r2SCAN gives U3AsP3 [R3c] a maximum on-site magnetic moment of 1.93 Bohr magnetons, a magnetization of 0.47 T, an absolute value of the spin polarization at EF of 100 % and an energy advantage of parallel spin alignment over the best alternative arrangement of 72 meV per magnetic atom.

r²SCAN+U predicts that Fe3O5 [P-1] (remark: the magnetic order is undecided) has a maximum on-site magnetic moment of 3.96 Bohr magnetons, a magnetization of 0.14 T, an absolute value of the spin polarization at EF of 22 % and an energy advantage of parallel spin alignment over the best alternative arrangement of -157 meV per magnetic atom.

r2SCAN predicts that Cs2AgCuF6 [P42/mnm] has a maximum on-site magnetic moment of 0.76 Bohr magnetons and a magnetization of 0.00 T.

r²SCAN+rVV10 gives TlCuMnTe2 [I-4m2] a maximum on-site magnetic moment of 4.11 Bohr magnetons, a magnetization of 0.00 T and an energy advantage of parallel spin alignment over the best alternative arrangement of -145 meV per magnetic atom.

r²SCAN+U predicts that O'3-NiNaO2 (remark: the magnetic order is undecided) has a maximum on-site magnetic moment of 0.97 Bohr magnetons, an absolute value of the spin polarization at EF of 0.0 % and an energy advantage of parallel spin alignment over the best alternative arrangement of -1 meV per magnetic atom. Experiment gives it an ordered moment of 1 μB (monoclinic Jahn-Teller distorted layered structure, powder, for Ni, neutron diffraction).

r2SCAN gives FeCsO2 [Pnma] a maximum on-site magnetic moment of 3.47 Bohr magnetons, a magnetization of 0.00 T and an energy advantage of parallel spin alignment over the best alternative arrangement of -506.8 meV per magnetic atom. Measurements on FeCsO2 (Pbca) find an ordered moment of 3.9 μB (for Fe, neutron powder diffraction).

r²SCAN+U+rVV10 predicts that CoB2O3F2 [Cmc21] has a maximum on-site magnetic moment of 2.58 Bohr magnetons, a magnetization of 0.00 T and an energy advantage of parallel spin alignment over the best alternative arrangement of -1 meV per magnetic atom.

r²SCAN+U gives CrTaO4 [Cmmm] a maximum on-site magnetic moment of 2.45 Bohr magnetons, a magnetization of 0.00 T and an energy advantage of parallel spin alignment over the best alternative arrangement of -6 meV per magnetic atom.

r2SCAN predicts that Cu2B2O5 [P-1] has a maximum on-site magnetic moment of 0.70 Bohr magnetons, a magnetization of 0.00 T and an energy advantage of parallel spin alignment over the best alternative arrangement of -20 meV per magnetic atom.

r2SCAN predicts that Co6Mn3Ge2As [Immm] has a maximum on-site magnetic moment of 3.27 Bohr magnetons, a magnetization of 1.34 T, an absolute value of the spin polarization at EF of 97 % and an energy advantage of parallel spin alignment over the best alternative arrangement of 131 meV per magnetic atom.

r²SCAN+U gives Co2O5SeCl [P21/m] a maximum on-site magnetic moment of 2.57 Bohr magnetons, a magnetization of 0.00 T and an energy advantage of parallel spin alignment over the best alternative arrangement of -19 meV per magnetic atom.

r2SCAN predicts that Ca4N3 [I-43d] has a maximum on-site magnetic moment of 0.29 Bohr magnetons, a magnetization of 0.10 T, an absolute value of the spin polarization at EF of 86 % and an energy advantage of parallel spin alignment over the best alternative arrangement of 9 meV per magnetic atom.

r2SCAN gives V2MoFe2Be18 [Fd-3m] (remark: the magnetic order is undecided) a maximum on-site magnetic moment of 2.03 Bohr magnetons, a magnetization of 0.39 T and an absolute value of the spin polarization at EF of 2 %.

r²SCAN+U predicts that Fe2(O2)(P2O7) [P-1] has a maximum on-site magnetic moment of 3.84 Bohr magnetons, a magnetization of 0.00 T and an energy advantage of parallel spin alignment over the best alternative arrangement of -168 meV per magnetic atom.

r2SCAN predicts that NaMoF6 [Fm-3m] has a maximum on-site magnetic moment of 0.52 Bohr magnetons, a magnetization of 0.08 T and an energy advantage of parallel spin alignment over the best alternative arrangement of 0.0 meV per magnetic atom.

r2SCAN predicts that VFe3O6 [Pna21] has a maximum on-site magnetic moment of 3.75 Bohr magnetons, a magnetization of 0.00 T and an energy advantage of parallel spin alignment over the best alternative arrangement of -237 meV per magnetic atom.

r2SCAN gives FeRe3Zr2 [P63/mmc] a maximum on-site magnetic moment of 2.75 Bohr magnetons, a magnetization of 0.00 T, an absolute value of the spin polarization at EF of 0.0 % and an energy advantage of parallel spin alignment over the best alternative arrangement of -68.3 meV per magnetic atom.

r2SCAN predicts that Ir3Mn [P63/mmc] has a maximum on-site magnetic moment of 3.32 Bohr magnetons, a magnetization of 0.00 T, an absolute value of the spin polarization at EF of 0.0 % and an energy advantage of parallel spin alignment over the best alternative arrangement of -98 meV per magnetic atom.

r²SCAN+U predicts that Mn2SnO4 [Fd-3m] has a maximum on-site magnetic moment of 4.23 Bohr magnetons, a magnetization of 0.00 T and an energy advantage of parallel spin alignment over the best alternative arrangement of -33.3 meV per magnetic atom. In the lab, it shows a saturation moment per atom of 0.0543 μB (spinel, magnetisation).

r²SCAN+U gives K2MnV2O7 [R-3m] (remark: the magnetic order is undecided) a maximum on-site magnetic moment of 4.21 Bohr magnetons, a magnetization of 0.28 T and an energy advantage of parallel spin alignment over the best alternative arrangement of 0.0 meV per magnetic atom.

r²SCAN+U gives NaFeO2 [P63/mmc] a maximum on-site magnetic moment of 4.03 Bohr magnetons, a magnetization of 0.00 T and an energy advantage of parallel spin alignment over the best alternative arrangement of -2 meV per magnetic atom. In the lab, NaFeO2 (R-3m) shows a saturation moment per atom of 1.25 μB (in a saturating field, pulsed-field magnetization to 25 T). In the lab, NaFeO2 (β, Pna21) shows an ordered moment of 4.2 μB (for Fe, 290 K).

r²SCAN+U+rVV10 gives Mn4NBr5 [P-3m1] (remark: the magnetic order is undecided) a maximum on-site magnetic moment of 4.55 Bohr magnetons, a magnetization of 0.00 T, an absolute value of the spin polarization at EF of 0.0 % and an energy advantage of parallel spin alignment over the best alternative arrangement of -155 meV per magnetic atom.

r2SCAN predicts that ReCr2O6 [P-31m] has a maximum on-site magnetic moment of 2.31 Bohr magnetons, a magnetization of 0.13 T, an absolute value of the spin polarization at EF of 100 % and an energy advantage of parallel spin alignment over the best alternative arrangement of -123.1 meV per magnetic atom. Measurements on ReCr2O6 (P42/mnm) find an ordered moment of 1.63 μB (for Cr, 2 K, neutron powder diffraction).

r2SCAN gives LaTi(BO3)2 [P-1] a maximum on-site magnetic moment of 0.71 Bohr magnetons, a magnetization of 0.10 T and an energy advantage of parallel spin alignment over the best alternative arrangement of 1 meV per magnetic atom.